First-principles data

ZrSe2 (Pbcn) was studied in HSE06@PBE, where its theoretical bandgap equals 0.91 eV. In the lab, ZrSe2 (1T, P-3m1) shows a band gap of 1.2 eV.

Within DFT-PBE, Sn3GeSi2 (P3m1, No. 156) (+1% biaxial strain in the (10-10) plane) is found to have an energy relative to the unstrained structure of 1.631 meV per atom and a ⟨σ∥⟩ (tension positive) of 1.062 GPa.

HfZr2N3 (Immm, No. 71) was studied in DFT-PBE, where its V/N equals 12.0 Å3/atom.

Within rev-vdW-DF2, Sn2CGe (Pm, No. 6) is found to have a formation energy per atom of 0.52 eV per atom.

HfZrTiN3 (C2/m, No. 12) (-0.5% biaxial strain in the (001) plane) was studied in DFT-r2SCAN, where its largest Zr–ligand distance in the first coordination shell equals 2.288 angstrom and its strain along the (001) plane normal equals 0.390 %.

Within DFT-r2SCAN, Sc2Se3 (Pnma) (+2% biaxial strain in the (100) plane, other dimensions held) is found to have a me* of 0.67 m₀.

Re2Mo2SeTe7 (Pm, No. 6) was studied in r2SCAN+rVV10, where its theoretical bandgap equals 0.00 eV.

NbWCo6 (P-6m2, No. 187) (-2.4% biaxial strain in the (0001) plane) was studied in AM05, where its mean density of states in a window of roughly ±0.2 eV centred on EF equals 0.914 states/eV per atom.

MoRh5 (Cm, No. 8) was studied in DFT (LDA), where its formation energy per atom equals -0.14 eV per atom.

Within HSE06@PBE, K4InTaCl12 (R-3m, No. 166) is found to have a theoretical bandgap of 3.25 eV.

BaHg2Si2Te7 (Pc, No. 7) was studied in HSE06@PBE (remark: doubtful: the gap is so narrow that the bands may be crossed or inverted), where its theoretical minimum direct energy gap equals 0.112 eV.

Within SevenNet-0 (machine-learned potential), SrZrC4 (C2/m, No. 12) is found to have a bulk modulus K of 98 GPa.

delta-AuSn (P63/mmc, No. 194) was studied in DFT-PBE, where its V/N equals 24.1 Å3/atom. As measured, it has a volume of 22.35 Å³/atom (diffraction).

Within DFT (LDA), Zr2CS2 (I4/mmm, No. 139) (remark: doubtful: it includes the strain energy of another functional's geometry) is found to have a formation energy per atom of -0.90 eV per atom.

TiSnS4 (P-3m1) (+2.4% biaxial strain in the (0001) plane) was studied in PET-MAD-S 1.6+D3(BJ) (machine-learned potential), where its V/N equals 21.8 Å3/atom.

Within EAM (force field), FePtNi2 (F-43m, No. 216) is found to have a V/N of 11.5 Å3/atom.

Within PET-OMAD-S (machine-learned potential), wurtzite GaN (P63mc, No. 186) (+1.2% uniaxial strain along [1-100]) is found to have a V/N of 11.4 Å3/atom. In experiments on unstrained GaN (P63mc), the volume is 11.52 Å³/atom (diffraction).

MnGa4 (Im-3m, No. 229) (-3% uniaxial strain along [110]) was studied in DFT-PBE, where its mean density of states in a window of roughly ±0.4 eV centred on EF equals 0.357 states/eV per atom, its largest atomic spin magnetic moment equals 1.152 μ_B, its energy relative to the unstrained structure equals 7.668 meV per atom and its σ (uniaxial, tension positive) equals -4.712 GPa. Experimentally, MnGa4 (Im-3m) has an ordered moment of 0.8 μB (for Mn, at 1.5 K, by neutron powder diffraction, on a polycrystal).

Mg2InVO6 (Cc, No. 9) (+3% biaxial strain in the (001) plane) was studied in PET-OMAD-S (machine-learned potential), where its energy relative to the unstrained structure equals 9.633 meV per atom and its ⟨σ∥⟩ (tension positive) equals 3.981 GPa.

beta-Si3N4 was studied in PBE0+D3(BJ), where its theoretical bandgap equals 6.45 eV. As measured, Si3N4 (amorphous) has a band gap of 5.0 eV (298 K).

Bi (P4/nmm, No. 129) (at 4.5 GPa) was studied in DFT-PBE, where its V/N equals 31.7 Å3/atom. When Bi (R-3m) at ambient pressure is measured, the volume is 35.39 Å³/atom (diffraction).

PdNiCu4Ga4 (P4mm, No. 99) was studied in SevenNet-0 (machine-learned potential) (remark: doubtful: it relaxed to a cell whose proportions differ from the given one's by over 8%), where its lowest zone-center optical phonon frequency (negative if imaginary) equals 39.94 cm-1.

Within DFT-PBEsol, an isolated sheet of BAs is found to have an average nearest-neighbor distance of 1.946 angstrom, a thickness between the outermost atoms of 0.000 angstrom, a lattice parameter along the a axis of 3.370 angstrom and a ⟨d⟩ from the As site to its 3 NNs of 1.946 angstrom.

Within DFT-PBE, ScPtSb (F-43m, No. 216) (on the lattice of ScNiSb) is found to have a polycrystalline Poisson's ratio ν (Hill average) of 0.345, a longitudinal acoustic velocity (polycrystalline average) of 5.288 km s⁻¹, a polycrystalline transverse sound velocity of 2.573 km s⁻¹ and a Debye temperature derived from elastic moduli of 322.0 K.